DFT results

With SevenNet-l3i5 (machine-learned potential), we obtain for ordered Ga₀.₅Al₀.₅P (P3m1, No. 156) (+2.4% biaxial strain in the (11-20) plane, other dimensions held) an energy relative to the unstrained cell of 13.59 meV/atom and a mean in-plane stress, positive in tension of 4.124 GPa.
With LDA, we obtain for In₂PCl (P6̄m2, No. 187) (at 4 GPa) a computed band gap of 0.00 eV.
Calculations on Hf₂W₂N₅ (C2/m, No. 12) (+3% biaxial strain in the (001) plane) with LDA yield a volume of 11.4 Å³ per atom.
With GGA-PBE, we obtain for K₆IrCrF₁₂ (R3̄m, No. 166) (at 2 GPa) a change in volume of -4.619 %.
With GGA-PBEsol, we obtain for YTaO₄ (P4̄m2, No. 115) (remark: doubtful) a mean electron mass of 0.66 electron masses.
Calculations on Ga₃LuO₆ (R3, No. 146) with GGA-PBEsol yield a mean electron mass of 0.25 electron masses.
Calculations on Zn3SiO5 (R3m) with HSE06@PBE yield a computed band gap of 2.70 eV.
Calculations on VWSi4 (Cmmm) (+1% uniaxial strain along [100]) with r²SCAN yield a computed band gap of 0.00 eV.
Calculations on GeFe₂O₄ (Fd3̄m, No. 227) (at 3 GPa) with GGA-PBEsol yield a density of states within about 0.4 eV of the Fermi level of 0.462 states/eV per atom, a spin polarisation near the Fermi level of -98.18 % and a largest spin moment on one atom of 3.696 μB. As measured, GeFe2O4 (Fd-3m) has an ordered moment of 3 μB (for Fe, give or take 0.1, in a non-coplanar order with six propagation vectors, by neutron diffraction, on a single crystal).
With PBE+D3(BJ), we obtain for ZrSnS₂Se₂ (P2/m, No. 10) a computed band gap of 0.00 eV.
Calculations on cubic LiWO₃ (Pm3̄m, No. 221) with optB86b-vdW yield a density of states within about 0.2 eV of the Fermi level of 0.204 states/eV per atom.
With GGA-PBE, we obtain for TaReS₂Te₂ (Imm2, No. 44) a density of states within about 0.4 eV of the Fermi level of 0.488 states/eV per atom.